Simulation summary

r2SCAN+D3(BJ) predicts that BiScKCsSe4 (space group P2/m, monoclinic) has a theoretical direct band gap of 2.029 eV.

HSE06 gives Zn2MgO3 (space group I4/mmm, tetragonal) (+1.6% biaxial strain in the (001) plane, other dimensions held) a theoretical direct band gap of 4.136 eV. In the lab, Zn2MgO3 (alloy, P63mc) shows a band gap of 3.99 eV (film, optical transmission).

HSE06 predicts that Au2SiSe3 (space group Cmc2_1, orthorhombic) (remark: doubtful: it relaxed to a cell whose proportions differ from the given one's by over 8%) has a theoretical direct band gap of 2.626 eV.

MGGAC predicts that SiP (space group P-3m1) (-1% biaxial strain in the (0001) plane) has a theoretical direct band gap of 2.718 eV. Measurements on unstrained SiP (Cmc21) find a band gap of 1.71 eV.

DSH predicts that AlGaBP3 (space group P3m1, trigonal) (+0.75% biaxial strain in the (0001) plane) has a theoretical direct band gap of 1.812 eV.

r2SCAN+D3(BJ) predicts that NaRbTe (space group P4/nmm, tetragonal) has a theoretical direct band gap of 2.557 eV.

vdW-DF2 predicts that PdSrH4 (space group Immm, orthorhombic) (+4.5% shear strain between [001] and [100]) has a theoretical direct band gap of 2.242 eV.

WC gives SiC (space group Pnnm) (at 3 GPa) a theoretical direct band gap of 1.829 eV. Measurements on SiC (3C, F-43m) at ambient pressure find a smallest direct gap of 6.0 eV (298 K).

PBE0 gives CaSiAs2 (space group I-42d, tetragonal) a theoretical direct band gap of 2.746 eV.

PBEsol predicts that Li3SeO4F (space group P-43m, cubic) has a theoretical direct band gap of 4.335 eV.

DD-RSH-CAM+SOC gives Cs2TeSOF4 (space group Cm) a theoretical direct band gap of 5.796 eV.

WC predicts that Bi2CaBaLi2 (space group P-3m1, trigonal) (remark: doubtful: the gap is so narrow that the bands may be crossed or inverted) has a theoretical direct band gap of 0.567 eV.

r2SCAN gives AlMgNS (space group P4/mmm, tetragonal) a theoretical direct band gap of 0.758 eV.

PBEsol predicts that BWO (Bi2WO6) (space group Aea2, orthorhombic) (at 4 GPa) (remark: doubtful: two programs disagree under PBEsol) has a theoretical direct band gap of 1.683 eV.

HSE06 gives Mo3WSSe7 (space group Pm) a theoretical direct band gap of 1.580 eV.

HLE17 gives PbMgLi2Se4 (space group I-4, tetragonal) a theoretical direct band gap of 1.438 eV.

HSE06 predicts that B5N4As (space group I-4, tetragonal) has a theoretical direct band gap of 4.631 eV.

r2SCAN gives MoZn3N4 (space group Pmn2_1, orthorhombic) a theoretical direct band gap of 2.722 eV.

rev-vdW-DF2 predicts that ScYN2 (space group Pmmn, orthorhombic) (remark: doubtful: the gap is so narrow that the bands may be crossed or inverted) has a theoretical direct band gap of 0.070 eV.

HSE06 gives MoWO6 (space group R3m, rhombohedral) (+2% uniaxial strain along [0001], other dimensions held) a theoretical direct band gap of 3.602 eV, a strain energy Es of 3.409 meV per atom and a tension-positive uniaxial stress of 3.813 GPa.

r2SCAN50 predicts that zinc-blende magnesium telluride (+6.75% shear strain between [001] and [110]) has a theoretical direct band gap of 5.245 eV. Measurements on unstrained MgTe (F-43m) find a band gap of 3.5 eV (quoted in the Experimental column of Table 1).

evGW0@r2SCAN predicts that HgCd2STe2 (space group Imm2, orthorhombic) has a theoretical direct band gap of 0.937 eV.

evGW0@r2SCAN gives CsH2N (space group P2_1/m, monoclinic) a theoretical direct band gap of 4.605 eV.

rVV10 predicts that InCl2Br (space group C2/m, monoclinic) (+4.5% shear strain between [010] and [001]) has a theoretical direct band gap of 2.603 eV.

r2SCAN+D4 predicts that Li2SrO2 (space group I4_1/amd, tetragonal) has a theoretical direct band gap of 3.916 eV.

LDA predicts that ZrTl2F6 (space group P-3m1, trigonal) has a theoretical direct band gap of 4.888 eV.

GW (G0W0 from HSE06) gives ScAl3O6 (space group R-3, rhombohedral) a theoretical direct band gap of 7.338 eV.

HSEsol predicts that manganese aluminum germanide (MnAlGe) (space group Pnma, orthorhombic) has a theoretical direct band gap of 2.003 eV.

PBEsol+D3(BJ) gives AlGa2InP4 (space group P-4m2, tetragonal) (+1% biaxial strain in the (001) plane, other dimensions held) a theoretical direct band gap of 1.304 eV.

B3PW91 predicts that InAlPSb (space group Pmm2) has a theoretical direct band gap of 1.245 eV.

HSE06 gives Al7P3As3Sb (space group R3m, rhombohedral) (on the lattice of Ga7P3As3Sb) a theoretical direct band gap of 1.502 eV.

HSE06+D3(BJ) gives Sn2HfSSe5 (space group P3m1, trigonal) a theoretical direct band gap of 1.647 eV and a reciprocal of the direction-averaged inverse hole effective mass of 0.494 mₑ.